formula; space group; case; functional; result; experiment
NiAs-type NiTe; P63/mmc; -1% biaxial strain in the (0001) plane; PW91; average volume per atom 18.3 Å^3/atom; unstrained NiTe (P63/mmc): volume = 18.15 Å³/atom (diffraction)
SiGe; Pmma, no. 51; -; GW (G₀W₀@PBE); calculated electronic band gap 0.84 eV; Si0.5Ge0.5 (alloy, amorphous): optical gap = 1.43 eV (film, hydrogenated a-Si,Ge:H, about 50 at.% Ge, magnetron sputtered, Tauc plot)
PtNi3Si4; Pmc21; -; PBE; distance from platinum to the furthest atom in its first coordination sphere 2.791 Å; -
HfMoO5; Pm, no. 6; (001) plane strained biaxially by +3%; PBE; "hole conductivity effective mass (directional harmonic mean) 2.311 m₀; strain energy per atom 17.30 meV atom⁻¹; mean in-plane stress (negative in compression) 6.368 GPa"; -